DFT results

AlMnPt2 in Cmmm by PET-OMat-S (machine-learned potential) (remark: not the ground state; without LO-TO splitting) => top zone-centre optical mode 274 cm^-1
ordered Mg0.5Cd0.5O in P4/nmm by SOGGA (remark: without LO-TO splitting) => top zone-centre optical mode 555 cm^-1
ordered In0.5Ga0.5Sb in P3m1 by PET-OMat-S (machine-learned potential) (remark: without LO-TO splitting) => top zone-centre optical mode 189 cm^-1
C6H3I3 in P212121, at 3 GPa by PET-MAD-S 1.6+D3(BJ) (machine-learned potential) (remark: without LO-TO splitting) => top zone-centre optical mode 3224 cm^-1
Ag2NiSn in P4/nmm by r2SCAN (remark: without LO-TO splitting) => top zone-centre optical mode 197 cm^-1
GeHfN2O in I4mm by PBEsol (remark: without LO-TO splitting) => top zone-centre optical mode 861 cm^-1
BiCsNa2 in Pmmn by PET-MAD-S 1.6 (machine-learned potential) (remark: without LO-TO splitting) => top zone-centre optical mode 174 cm^-1
LaGaAsBi in C2221 by PET-MAD-S 1.6 (machine-learned potential) (remark: without LO-TO splitting) => top zone-centre optical mode 192 cm^-1
Ag5Cu in Cmmm by EAM (force field) (remark: without LO-TO splitting) => top zone-centre optical mode 182 cm^-1
Ag9Al5Zn in R3 by PET-OMAD-S (machine-learned potential) (remark: without LO-TO splitting) => top zone-centre optical mode 283 cm^-1
PbHg3S4 in P-43m by MACE-MPA-0 (machine-learned potential) (remark: without LO-TO splitting) => top zone-centre optical mode 229 cm^-1
Nb10Sn7 in P-31m by PBEsol (remark: without LO-TO splitting) => top zone-centre optical mode 263 cm^-1
Eu3Mg4Y in P4/mmm by r2SCAN (remark: without LO-TO splitting) => top zone-centre optical mode 207 cm^-1
Fe2Ni5Pt2 in C2/m by MACE-MPA-0 (machine-learned potential) (remark: without LO-TO splitting) => top zone-centre optical mode 268 cm^-1
Nb4Mo3Ru2 in P-3m1 by PET-OMat-S (machine-learned potential) (remark: without LO-TO splitting) => top zone-centre optical mode 226 cm^-1
Au2GeMgSe4 in I-42m by PET-MAD-S 1.6 (machine-learned potential) (remark: without LO-TO splitting) => top zone-centre optical mode 276 cm^-1
BeMg2Se2Te in P3m1 by r2SCAN (remark: without LO-TO splitting) => top zone-centre optical mode 503 cm^-1
CMoN4Zr4 in Imm2 by MACE-MPA-0 (machine-learned potential) (remark: without LO-TO splitting) => top zone-centre optical mode 515 cm^-1
C5H5Br2N in Pca21, at 1.5 GPa by rVV10 (remark: without LO-TO splitting) => top zone-centre optical mode 3145 cm^-1
F6OsPb in R-3 by PBEsol (remark: without LO-TO splitting) => top zone-centre optical mode 606 cm^-1
Cr3Sn in Pm-3n by PET-OMat-S (machine-learned potential) (remark: without LO-TO splitting) => top zone-centre optical mode 289 cm^-1
Al4Co2Mn in R-3m by PET-OMat-S (machine-learned potential) (remark: without LO-TO splitting) => top zone-centre optical mode 376 cm^-1
C9H5F3MoO3 in P1, at 4 GPa by PET-OMat-S+D3(BJ) (machine-learned potential) (remark: without LO-TO splitting) => top zone-centre optical mode 3250 cm^-1; vs measured: C9H5F3MoO3 (P1) at ambient pressure: highest zone-centre phonon = 3126 cm⁻¹ (ATR infrared spectroscopy)
BeHg3S4 in Amm2 by r2SCAN (remark: without LO-TO splitting) => top zone-centre optical mode 483 cm^-1
ScTiZr6 in P-6m2 by PET-OMat-S (machine-learned potential) (remark: without LO-TO splitting) => top zone-centre optical mode 207 cm^-1
TiVMo2N2 in Amm2 by PBEsol (remark: without LO-TO splitting) => top zone-centre optical mode 720 cm^-1
SrBa2As2 in P-3m1 by SevenNet-0 (machine-learned potential) (remark: without LO-TO splitting) => top zone-centre optical mode 113 cm^-1
HfMo3N4 in C2/m by PET-OMAD-S (machine-learned potential) (remark: without LO-TO splitting) => top zone-centre optical mode 620 cm^-1
C4H8I4Sn in P-421c, at 3 GPa by rVV10 (remark: without LO-TO splitting) => top zone-centre optical mode 3107 cm^-1
Fe3CoPtNi in P4mm by EAM (force field) (remark: doubtful: it relaxed to a cell whose proportions differ from the given one's by over 8%; without LO-TO splitting) => top zone-centre optical mode 284 cm^-1
Al2B2P3Sb in P3m1 by PET-OMAD-S (machine-learned potential) (remark: without LO-TO splitting) => top zone-centre optical mode 735 cm^-1
Sc2CoIn8 in P4/mmm by PBEsol (remark: without LO-TO splitting) => top zone-centre optical mode 214 cm^-1